| Compound | Space group | Theory | Remark | Result | measured |
|---|---|---|---|---|---|
| monoclinic Li$_{5}$SbO$_{5}$ | C2/m | PBE+D3 | doubtful | hole mass (harmonic mean over directions) 1.420 m_e | - |
| Al2Ga2P3As | Pm | DFT (PBE) | - | hole mass (harmonic mean over directions) 0.288 m_e | - |
| monoclinic SnSiO$_{4}$ | P2$_{1}$/c | revPBE | - | hole mass (harmonic mean over directions) 1.472 m_e | - |
| rhombohedral Ce$_{2}$BaSnO$_{6}$ | R3 | DFT (PBEsol) | doubtful | hole mass (harmonic mean over directions) 1.679 m_e | - |
| monoclinic GaAl$_{3}$N$_{4}$ | Pm | DFT (PBEsol) | - | hole mass (harmonic mean over directions) 0.662 m_e | - |
| wurtzite AlSb | P63mc | DFT (PBE) | - | hole mass (harmonic mean over directions) 0.195 m_e; shear modulus (Hill average) 28.18 GPa; Young's modulus (Hill average) 71.05 GPa; elastic constant C11 91.00 GPa; elastic constant C12 33.14 GPa | AlSb (F-43m): shear modulus = 31.9 GPa; AlSb (zincblende, F-43m): hole mass = 0.4 m_e (300 K), Young's modulus = 79.4 GPa (isotropic polycrystal average) |
| tetragonal Sr$_{3}$PbTi$_{2}$O$_{9}$ | P4/mmm | DFT (PBE) | - | hole mass (harmonic mean over directions) 0.561 m_e | - |
| orthorhombic Ga$_{2}$PAs | Pmn2$_{1}$ | SCAN | - | hole mass (harmonic mean over directions) 0.183 m_e | - |